Formula; Symmetry; Case; experimental value; Method; Remark; Volume [Å³ per atom]
tetragonal La2Ru2PbSi; P4mm; -; -; HSE12s+SOC; -; 24
monoclinic C6H8N2O2; P2_1/c; -2% biaxial strain in the (010) plane; unstrained C6H8N2O2 (P21/c): volume 9.31 Å³/atom (293 K, diffraction); r2SCAN+D3(BJ); -; 8
tetragonal HfVSb; I4/mmm; -0.5% biaxial strain in the (110) plane; -; HSE06 hybrid DFT; -; 19
monoclinic Y5Rh2O12; C2/m; -; -; GGA-PBEsol; -; 13
orthorhombic YAlO3; -; -; YAlO3 (P63/mmc): volume 12.34 Å³/atom (diffraction); GGA-PBEsol; -; 10
rhombohedral Al7P2As3Bi2; R3m; +1.6% biaxial strain in the (0001) plane; -; SG4; -; 25
orthorhombic ZrSnTe4; Cmc2_1; -; -; rev-vdW-DF2; -; 32
orthorhombic Zr2WReS8; Pmm2; -; -; GFN1-xTB (tight binding); doubtful: it relaxed to a cell whose proportions differ from the given one's by over 8%; 19
tetragonal Cu2AuGaSe4; I-42m; -; -; r2SCAN meta-GGA; -; 22
Ag2Cu4Pt; Imm2; -; -; GGA-PBEsol; -; 13
monoclinic Co4NiCu5; Cm; -1.2% biaxial strain in the (100) plane; -; EAM (force field); -; 11
trigonal Ir5Ni7; P3m1; -; -; GGA-PBEsol; -; 12
Mg4HgPbSe4Te2; Cm; -3% biaxial strain in the (010) plane; -; r2SCAN meta-GGA; -; 30
Sn3PbO; Cmcm; -; -; GGA-PBEsol; -; 23
orthorhombic ScGe2; Cmcm; -; -; PET-OMAD-S (machine-learned potential); -; 18
orthorhombic La3TiO4Cl5; Pnma; -1% biaxial strain in the (100) plane; -; PET-OMat-S (machine-learned potential); -; 20